At the DFT (PBEsol) level, Ni substituting for Ag (site 1 of 2) in LiAg3 in I4/mmm (4.17% Ni) shows a lattice constant a of 3.933 Å, a lattice constant c of 8.133 Å, a mean distance from the doped site to its 12 nearest neighbours of 2.756 Å and a change in volume per atom of -1.568 %. Measurements on LiO3Ta (3m, R3c) find a density of 7.45 g/cm³ (single crystal). At the r2SCAN meta-GGA level, ilmenite-type LiO3Ta shows a lattice constant a of 5.213 Å, a lattice constant c of 14.24 Å, a density of 7.011 g/cm³, a mean distance to the nearest neighbour of 1.954 Å and a mean distance from Li to its 6 nearest neighbours of 2.206 Å. According to DFT (PBEsol), Ag substituting for Cu in stannite Cu2HgGeS4 in I-42m (1 in 8) has a lattice constant a of 5.493 Å, a lattice constant c of 10.52 Å, a mean distance from the doped site to its 4 nearest neighbours of 2.460 Å and a change in volume per atom of 1.684 %. At the DFT (PBEsol) level, a Zn dopant on a Ga site (site 1 of 2) in AlGaInP3 in P3m1 (substitution level 1/6) shows a lattice constant a of 3.932 Å, a lattice constant c of 19.58 Å, a mean distance from the doped site to its 4 nearest neighbours of 2.385 Å and a change in volume per atom of -0.330 %. At the r2SCAN meta-GGA level, ordered Sn0.5Ge0.5 in P3m1 shows a lattice constant a of 4.329 Å and a lattice constant c of 7.113 Å. In the lab, ZrIr3 (Pm-3m) shows a = 3.94 Å (diffraction). According to DFT (PBE), L12 ZrIr3 in Pm-3m has a lattice constant a of 3.977 Å, a density of 17.64 g/cm³, a mean distance to the nearest neighbour of 2.812 Å and a shortest distance between two atoms of 2.812 Å. According to DFT (PBEsol), Nb substituting for Mo in MoSiC2 in P-4m2 (1 in 8) has a lattice constant a of 3.123 Å, a lattice constant c of 4.790 Å, a mean distance from the doped site to its 4 nearest neighbours of 2.077 Å and a change in volume per atom of 0.496 %. At the DFT (PBEsol) level, PtRu3 in Pm-3m shows a lattice constant a of 3.798 Å. According to DFT (PBEsol), an As dopant on a Ge site (site 1 of 3) in ordered Ge0.3Si0.7 in Imm2 (As doping level: 6.67%) has a lattice constant a of 3.895 Å, a lattice constant b of 3.891 Å, a lattice constant c of 27.36 Å, a mean distance from the doped site to its 4 nearest neighbours of 2.449 Å and a change in volume per atom of -0.195 %. At the DFT (PBE) level, zinc blende Si0.5Ge0.5 shows a lattice constant a of 5.597 Å, a density of 3.816 g/cm³, a mean distance to the nearest neighbour of 2.424 Å and a shortest distance between two atoms other than H of 2.424 Å. Measurements on Se2Si (Ibam) find a = 5.76, b = 6.03, c = 9.76 Å (diffraction, on the paper's own axes). According to PBE+D3(BJ), Se2Si in Ibam has a lattice constant a of 5.849 Å, a lattice constant b of 9.427 Å and a lattice constant c of 5.840 Å. According to DFT (PBEsol), Hg in P6/mmm has a lattice constant a of 5.245 Å and a lattice constant c of 3.065 Å. According to r2SCAN meta-GGA, NbO4Ti in Cmmm has a lattice constant a of 6.636 Å, a lattice constant b of 6.772 Å, a lattice constant c of 2.972 Å, a density of 5.091 g/cm³, a mean distance to the nearest neighbour of 1.987 Å and a shortest distance between two atoms of 1.978 Å. According to r2SCAN+rVV10, Mo4SSeTe6 in P3m1 has a lattice constant a of 3.466 Å and a lattice constant c of 27.67 Å. When HfC (Fm-3m) is measured, a = 4.646 Å (NaCl type). According to DFT (PBE), rock-salt HfC in Fm-3m has a lattice constant a of 4.659 Å. At the r2SCAN meta-GGA level, C2HfNb in P4/mmm shows a lattice constant a of 3.225 Å, a lattice constant c of 4.537 Å, a density of 10.40 g/cm³, a mean distance to the nearest neighbour of 2.268 Å and a shortest distance between two atoms of 2.268 Å. At the DFT (PBE) level, CdHg2Se6Zn3 in Cm shows a lattice constant a of 7.310 Å, a lattice constant b of 12.66 Å, a lattice constant c of 7.368 Å, a density of 6.108 g/cm³, a mean distance to the nearest neighbour of 2.537 Å and a β of the conventional cell of 109.3 °. At the DFT (PBEsol) level, a Pb dopant on a Sb site (site 1 of 3) in a sheet of BiSb3Se2Te4 (substitution level 1/6) shows a lattice constant a of 4.178 Å, a lattice constant b of 7.273 Å, a height between the outermost atoms of 7.119 Å, a mean distance from the doped site to its 6 nearest neighbours of 3.051 Å and a change in area per atom of 0.644 %. Experiment gives NaO3RbTi (C2/c) a = 5.903, b = 10.984, c = 5.551 Å (powder, Guinier-Simon X-ray diffraction, on the paper's own axes). At the DFT (PBEsol) level, NaO3RbTi in C2/c shows a lattice constant a of 5.864 Å, a lattice constant b of 11.01 Å, a lattice constant c of 5.518 Å, a density of 3.819 g/cm³, a mean distance to the nearest neighbour of 2.088 Å and a β of the conventional cell of 93.70 °. According to DFT (PBE), a Pd dopant on a Ru site in Co2RuTa in P4/mmm (Pd doping level: 12.5%) has a lattice constant a of 3.748 Å, a lattice constant c of 3.706 Å, a mean distance from the doped site to its 12 nearest neighbours of 2.662 Å and a change in volume per atom of 0.250 %. At the DFT (PBE) level, K2MoO6Ru in P4/mmm shows a lattice constant a of 3.928 Å and a lattice constant c of 7.875 Å. At the DFT (PBEsol) level, CGeSi2 in R3m shows a lattice constant a of 3.402 Å and a lattice constant c of 35.85 Å. At the DFT (PBEsol) level, a Mo dopant on a vanadium site in rock salt OV in Fm-3m (substitution level 1/16) shows a lattice constant a of 4.147 Å, a mean distance from the doped site to its 6 nearest neighbours of 2.143 Å and a change in volume per atom of 1.208 %. At the DFT (PBE) level, a Hg dopant on an In site (site 2 of 2) in AlIn3N2P2 in Cmm2 (Hg doping level: 16.7%) shows a lattice constant a of 7.152 Å, a lattice constant b of 7.754 Å, a lattice constant c of 5.520 Å, a mean distance from the doped site to its 4 nearest neighbours of 2.457 Å and a change in volume per atom of -0.091 %.